DFT results

At the r2SCAN+U level, the calcium manganese iron oxide Ca4MnFe3O10 (P2_1/c) shows a mean atomic volume of 12.4 Å³/atom.
According to r2SCAN, Zn2PI (Pna21) has a mean atomic volume of 25.9 Å³/atom.
According to r2SCAN, ordered CuAlTe0.5S1.5 (C2) has a mean atomic volume of 20.3 Å³/atom.
According to r2SCAN, intermetallic Tb2Mg3Co2 (Cmmm) has a mean atomic volume of 22.2 Å³/atom.
At the r2SCAN level, the lanthanum magnesium titanium oxide La2MgTiO6 (P2_1/c) shows a mean atomic volume of 12.2 Å³/atom. As measured, it has a volume of 12.10 Å³/atom (diffraction).
According to r2SCAN, intermetallic Ba2PtAu (Amm2) has a mean atomic volume of 31.5 Å³/atom.
According to HSE06, tilasite (CaMg(AsO4)F) has a mean atomic volume of 12.3 Å³/atom. As measured, it has a volume of 12.11 Å³/atom (diffraction).
At the r2SCAN+rVV10 level, Ag2ZnSiO4 (Pc) shows a mean atomic volume of 12.8 Å³/atom. When it is measured, the volume is 12.98 Å³/atom (diffraction).
At the r2SCAN level, Ag3Ga(PO4)2 (C2/m) shows a mean atomic volume of 11.8 Å³/atom.
At the r2SCAN level, Sm (Fm-3m) shows a mean atomic volume of 33.9 Å³/atom. As measured, Sm (P63/mmc) has a volume of 33.79 Å³/atom (diffraction).
According to r2SCAN, bcc Co has a mean atomic volume of 11.0 Å³/atom. As measured, Co (Fm-3m) has a volume of 11.13 Å³/atom (diffraction).
At the r2SCAN level, the gadolinium iron boride GdFeB4 (Pbam) shows a mean atomic volume of 9.8 Å³/atom.